DFT results

ZrGeO4 (Cmmm, orthorhombic) was studied in SevenNet-0 (machine-learned potential) (remark: without LO-TO splitting), where its maximum zone-center phonon frequency (no LO-TO splitting) equals 750 1/cm. As measured, ZrGeO4 (I41/a) has a highest zone-centre phonon of 802 cm⁻¹ (powder, Raman spectroscopy).

Ni3Au3Ag2 (Fmm2) was studied in r2SCAN+SOC, where its maximum absolute local orbital moment equals 0.054 μB.

Within MACE-MPA-0+D3(BJ) (machine-learned potential), RhO2F6 (P-1, triclinic) (at p = 8 GPa) (remark: without LO-TO splitting) is found to have a maximum zone-center phonon frequency (no LO-TO splitting) of 1704 1/cm.

MgZn2S2Se (I-4m2) was studied in PET-MAD-S 1.6 (machine-learned potential) (remark: without LO-TO splitting), where its maximum zone-center phonon frequency (no LO-TO splitting) equals 365 1/cm.

Within LDA, TlSnGaF6 (thallium tin gallium fluoride) (P3, trigonal) is found to have a conduction-band effective mass of 0.70 m₀.

LiScAlBiO6 (R3) (-1.5% uniaxial strain along [1-100]) was studied in DD-r2SCANH, where its calculated minimum vertical band gap equals 3.555 eV.

Within r2SCAN, Cd3ZnSTe3 (P3m1, trigonal) is found to have a hole effective mass mh* harmonically averaged over directions of 0.260 m₀.

YHTeSe (Pm, monoclinic) was studied in vdW-DF2, where its enthalpy of formation equals -1.0 eV/atom.

BaSbAs (P3m1, trigonal) was studied in HSE06, where its calculated band-gap energy equals 0.0 eV.

MoTeS4 (P2/m, monoclinic) was studied in rVV10, where its mean atomic volume equals 23 Å3/atom.

Within HSE06, BaTiV2O8 (P-3m1) is found to have a calculated band-gap energy of 3.8 eV.

intermetallic Zr2Sn (Cmmm, orthorhombic) was studied in SevenNet-0 (machine-learned potential), where its incompressibility equals 101 GPa.